Compound; Symmetry; System; Theory; Remark; Calculated E_gap [eV]; expt.
CoPt12Rh3; P4/mmm; -; DFT (PBEsol); -; 0.00; -
C₆H₁₆B₂Cl₄N₂; P1̄, #2; +3% biaxial strain in the (001) plane; r²SCAN+D3(BJ)-ATM; -; 6.44; -
Li₄H₁₆Sb₃PC₄O₁₂; P1, #1; on the lattice of Li4H16As3PC4O12; rVV10; doubtful: the cell isn't fully relaxed; 3.08; -
Ag1 Cu1; P2₁/m, #11; -1.5% uniaxial strain along [001]; TM; -; 0.00; -
Ca1 Cd1 O1 S1; P6₃mc, #186; +1.5% uniaxial strain along [0001], other dimensions held; MN12-SX; -; 2.62; -
inverse Heusler Fe₂CoSi; F4̄3m, #216; +2% biaxial strain in the (001) plane; HSE12s; -; 0.00; -
cubic tripotassium hexafluoroaluminate; -; +1% biaxial strain in the (001) plane; GW (G0W0 from r²SCAN); -; 10.48; -
Ge1 S4 Sc2; C2/m, #12; -; hybrid DFT (HSE06); -; 1.20; -
Pb4SSe3; R-3m; -; hybrid DFT (HSE06); -; 0.82; -
Ag7 Cu2; P3̄1m, #162; at 3 GPa; HSE03; -; 0.00; -
chalcopyrite cadmium silicon diarsenide; -; -; BLYP; -; 0.62; band gap = 1.55 eV
zinc-blende SiGe; F-43m; +2% uniaxial strain along [001]; rSCAN; -; 0.65; Si0.5Ge0.5 (alloy, amorphous): optical gap = 1.45 eV (film, hydrogenated a-Si,Ge:H, about 50 at.% Ge, glow discharge, Tauc plot)
Zn2Cd2S2TeSe; P4/mmm; -; hybrid DFT (HSE06); -; 0.00; -
YBr3; Pmmn; -; DD-r²SCANH; -; 5.86; -
Fe1 Lu1 Zn4; F4̄3m, #216; -; hybrid DFT (HSE06); -; 0.00; -
Hf3TiS4Se4; P-3m1; +1.5% biaxial strain in the (0001) plane, other dimensions held; r²SCAN+D3(BJ); -; 0.27; -
cubic strontium titanium trioxide; Pm3̄m, #221; +1.2% biaxial strain in the (111) plane; hybrid DFT (HSE06); -; 3.24; unstrained SrTiO3 (Pm-3m): band gap = 3.2 eV (bulk)
CS2; Pnma; -; HSE06+D3; -; 4.16; -
ScGaAl2N4; P1; -; DD-r²SCANH; -; 5.16; -
As2 Bi1 Li12 P1; Imm2, #44; -1.2% uniaxial strain along [010]; hybrid DFT (HSE06); -; 0.87; -
Br2 Ge1 La2; P3̄m1, #164; -; HSE06+D3(BJ); -; 0.62; -
Ag1 O2 Pt1; P2/m, #10; -; vdW-DF2; -; 0.34; -
Cr1 Hg1 Te4; P2/m, #10; -; PBEsol+DMFT; -; 0.00; -
Ca1 Cu2 In1; R3̄m, #166; -; DFT (r2SCAN); -; 0.00; -
Ag2 Ga2 S5 Zn1; Cm, #8; -; DFT (LDA); -; 0.39; -
Al4 Ru1 Ti3; P4/mmm, #123; -; hybrid DFT (HSE06); -; 0.00; -
greenockite (cadmium monosulfide); -; -; GW (G0W0 from r²SCAN); -; 2.43; band gap = 2.4 eV (bulk)
Au2 In3 Pt1; P4/mmm, #123; on the lattice of Mg3PtAu2; OFR2; -; 0.00; -
ordered Ga₀.₅Al₀.₅P₀.₅As₀.₅; Cm, #8; -; HSE06@PBE; -; 2.10; -
B1 Ca1 N1 O5; P3₁21, #152; -; mTASK; -; 4.63; -
Se3 Sn1 Sr1; Pm3̄m, #221; -; DFT (r2SCAN); -; 0.00; -
NaBrF2; R-3m; -; PBE0; -; 3.97; -